First-principles data

We ran optB88-vdW on PtNb₂ (space group I4/mcm) and found that its volume per atom is 17.9 Å^3/atom.
We ran AM05 on CrV₃Zr₂ (space group R-3m) and found that its volume per atom is 15.7 Å^3/atom.
We ran HSE06 on Zn₂MgS₃ (space group Immm) and found that its volume per atom is 16.8 Å^3/atom.
We ran vdW-DF3-opt2 on Hf4AuGa (space group I422) and found that its volume per atom is 19.7 Å^3/atom.
We ran MACE-MPA-0 (machine-learned potential) on Ti3Zn2Ga (space group Cmmm) and found that its volume per atom is 15.6 Å^3/atom.
When AlScN₂ (space group P4/nmm) (4.5 GPa) is calculated with r2SCAN, the volume per atom is 9.8 Å^3/atom.
When Y2AsPSe8 (space group C2) is calculated with HSE06+D3(BJ), the volume per atom is 25.0 Å^3/atom.
We ran rigid-ion Morse (force field) on BaSr3O4 (space group Pm-3m) and found that its volume per atom is 18.0 Å^3/atom.
When anti-CdI2-type Ti₂O (space group P-3m1) is calculated with HSE06, the volume per atom is 11.9 Å^3/atom.
When NiSi₂ (space group I4/mcm) is calculated with r2SCAN+rVV10, the volume per atom is 12.1 Å^3/atom. Experiment gives NiSi2 (Fm-3m) a volume of 13.17 Å³/atom (diffraction).
We ran MACE-MPA-0 (machine-learned potential) on InTi₃O (space group Cmmm) and found that its volume per atom is 15.3 Å^3/atom.
When argutite (GeO₂) is calculated with optB88-vdW, the volume per atom is 9.8 Å^3/atom. In the lab, it shows a volume of 9.23 Å³/atom (diffraction).
When CuZnInSe3 (space group Cm) is calculated with r2SCAN, the volume per atom is 24.0 Å^3/atom.
We ran PET-OMat-S (machine-learned potential) on V₃Ge₂Sn (space group Imm2) (remark: doubtful: it relaxed to a cell whose proportions differ from the given one's by over 8%) and found that its volume per atom is 18.2 Å^3/atom.
We ran LDA on BiZnI (space group Cmcm) (+1.6% axial strain in the [001] direction) and found that its volume per atom is 34.1 Å^3/atom.
When tulameenite (CuPt₂Fe) is calculated with optB88-vdW, the volume per atom is 13.9 Å^3/atom.